Computed values

Calculations on orthorhombic BaBr$_{2}$ (Pnma, No. 62) with hybrid DFT (HSE06) yield a volume of 35 Å³/atom. In the lab, it shows a volume of 33.90 Å³/atom (diffraction).